First-principles data

Compound; Symmetry; System; Theory; Remark; Result; experiment
Cs4HfSnCl12; R-3m; +3% biaxial strain in the (10-10) plane; GGA-PBEsol; -; "strain energy per atom 2.779 meV atom⁻¹; average in-plane stress (tensile positive) 0.531 GPa"; -
InAl5N6; Cm; +2.4% biaxial strain in the (100) plane; r²SCAN; -; "cell length a 11.47 Å; b lattice parameter 3.242 Å; cell parameter along the c axis 7.713 Å; crystal density 4.013 g/cc; nearest-neighbor distance averaged over all atoms 1.918 Å; minimum first-shell distance around In 2.106 Å"; -
LuRe6Sn6; P6/mmm; -1.2% biaxial strain in the (0001) plane; PET-OMAD-S (machine-learned potential); -; atomic volume 18.1 Å³/atom; -
Nowotny–Juza lithium zinc phosphide; -; -; GGA-PBE; without LO-TO splitting; top zone-centre optical mode 357 1/cm; highest zone-centre phonon 363 cm⁻¹ (Raman scattering)
Li2GaAlO4; C222_1; -; GGA-PBE; -; atomic volume 11.2 Å³/atom; -
Te2MoO9; P4/mmm; at 7.5 GPa; GGA-PBE; -; relative volume change -4.147 %; -
HfZrTiN3; P3m1; -1.2% biaxial strain in the (0001) plane; PET-MAD-S 1.6 (machine-learned potential); -; atomic volume 11.0 Å³/atom; -
lithium nickel oxide (LiNiO2); P4/mmm; +1.5% biaxial strain in the (110) plane; SevenNet-0 (machine-learned potential); -; atomic volume 8.6 Å³/atom; -